Calculated properties

According to r²SCAN+DMFT at 600 K, triclinic LiNi7O8 (space group P-1, no. 2) (double counting: following, bands: r2scan, kelvin: 600) has a relative change in resistivity for a tenfold reduction in the assumed scattering rate of 7 %, a DMFT-calculated S²/ρ in the PM phase at 600 K of 10.1 μW/(cm K²) and a κe(600 K) from paramagnetic DMFT of 2.2 W/m-K.
According to r2SCAN, rhombohedral Mg3B4O (space group R3m, no. 160) has a magnetic moment of 0.0 μB per atom.
According to anisotropic Eliashberg theory in PBEsol, orthorhombic ZrNb2C3 (space group Immm, no. 71) has a superconducting transition temperature from anisotropic Eliashberg theory of 6.1 K.
According to Boltzmann equation in r²SCAN, monoclinic ScP3O9 (space group Cc, no. 9) has a fraction of the phonon thermal conductivity carried by interband tunneling at 300 K (r2SCAN BTE) of 34.79 %, a ratio of the largest to the smallest principal lattice thermal conductivity at 300 K calculated with r2SCAN of 1.3, a lattice thermal conductivity along the least conductive direction at 300 K (r2SCAN) of 1.41 W/m-K, an average frequency-normalised phonon broadening at 300 K at the r2SCAN level of 3.6 % and a mean κ_lat at T = 300 K obtained by solving the phonon Boltzmann equation with r2SCAN force constants of 1.59 W/m-K.
Experimentally, Ba2PdO3 (Immm) has a volume of 17.39 Å³/atom (diffraction). At the r²SCAN+rVV10 level, orthorhombic Ba2PdO3 (space group Immm, no. 71) shows a cell volume per atom of 17 Å³/atom.
At the HSE06 level, Zn3SeS2 (space group Cmc21) shows a computed minimum direct energy gap of 3.09 eV and a computed SOC-corrected band gap of 3.03 eV.
According to the Boltzmann equation for a metal (on r²SCAN's electron-phonon coupling, with PBEsol's spin-orbit correction), tetragonal Hf2CN (space group I41/amd, no. 141) (spin-orbit: if heavy) has an electron-phonon resistivity ρe-ph at T = 300 K of 12.02 μΩ-cm, a phonon-limited resistivity at 300 K along the most conductive direction (r2SCAN, with any spin-orbit correction) of 10.54 μΩ-cm, a ratio of worst-direction to best-direction resistivity in r2SCAN, after any SOC correction of 1.58, a conduction-electron mean free path at 300 K calculated with r2SCAN plus any correction for spin-orbit interaction of 10.4 nm, a Drude relaxation time at 300 K (r2SCAN, with any spin-orbit correction) of 10.4 fs and a r2SCAN resistivity of a square wire of width 8 nm at 300 K, including any spin-orbit correction of 18.9 μΩ-cm.
At the PBEsol level, the (100) surface of Ba4CdSb3O12 (space group Im-3m) shows a surface energy σ of 0.8 J/m^2.
According to r2SCAN, triclinic GeSiO(PO4)2 (space group P1, no. 1) has a bulk elastic modulus of 63 GPa.
At the r²SCAN+U level, triclinic Fe5Ti2WO12 (space group P1, no. 1) shows a theoretical density of 5.76 g/cm³.
According to Boltzmann equation in the hybrid HSE06, trigonal BaLa4Si3O13 (space group P-3, no. 147) (temperature: 300) has an average κL at 300 K (HSE06, BTE) of 1.40 W/m-K, a lattice thermal conductivity along the least conductive direction at 300 K (BTE, HSE06) of 1.32 W/m-K, a κL anisotropy (max/min) at 300 K from the HSE06 phonon BTE of 1.17, a mean fractional phonon linewidth ⟨Γ/ω⟩ at T = 300 K from HSE06 of 3.7 % and a relative coherence contribution to the lattice thermal conductivity at 300 K (BTE, HSE06) of 34.07 %.
According to r²SCAN+U, triclinic Na4Cu2TiSnO8 (space group P-1, no. 2) has a modulus of rigidity of 64 GPa and an E-modulus of 160 GPa.
At the HSE06 with spin-orbit coupling level, K4Sr3Bi(CO3)4SF3 (space group Pmm2) shows a spin splitting at the bottom of the conduction band with the HSE06 hybrid functional of 2155 meV, a valley splitting Δv of the valence band edge at the HSE06 level of 0.000 meV and an Eg^dir − Eg (HSE06+SOC) of 0.14 eV.
At the HSE06 level, orthorhombic Sc4O4Se3 (space group Amm2, no. 38) shows a computed minimum direct energy gap of 1.37 eV.
At the r²SCAN+U level, rhombohedral TiVO3 (space group R3c, no. 161) shows a lowest optical phonon frequency at Γ of 214 cm⁻¹.
At the r²SCAN+U+rVV10 level, orthorhombic Cu(BF4)F (space group Pnma, no. 62) shows a theoretical density of 3.54 g/cm³ and an energy relative to competing phases of -37 meV/atom.
According to r2SCAN, tetragonal Zr4CoCu3Si4As4 (space group P-42m, no. 111) has an enthalpy of formation of -0.7 eV per atom.
At the Meep, on r²SCAN with the gap of HSE06 level, monoclinic Cs4PrDy2BiSeS7 (space group Cm, no. 8) (remark: a lower bound) shows an ER of the wire-grid polarizer (WGP) at 193 nm of 64.4 dB.
According to r²SCAN+rVV10, the (101) orthorhombic LiGeNbO5 surface (space group Pnma, no. 62) has a surface energy σ of 1.2 J/m^2.
According to r2SCAN, rhombohedral Ag3GaAl4 (space group R-3m, no. 166) has an rms group velocity of electrons at the Fermi energy of 10.63 10⁵ m/s, a plasma frequency along the a axis of 7.93 eV, a plasma frequency ωp along b of 7.93 eV and a c-axis plasma frequency of 5.97 eV.
At the r2SCAN level, the (001) monoclinic Tl2Sb2O(AsO4)2 surface (space group P21/c, no. 14) shows a surface energy σ of 0.2 J/m^2.
In experiments on MoO3 (Pnma), the volume is 12.69 Å³/atom (diffraction). At the r2SCAN level, orthorhombic MoO3 (space group Pmc21, no. 26) shows a cell volume per atom of 14 Å³/atom.
According to r2SCAN, monoclinic Ga (space group C2/c, no. 15) has a magnetic moment of 0.0 μB per atom.
At the r2SCAN level, Nb6CdSi (space group F4132) shows a cell volume per atom of 18 Å³/atom.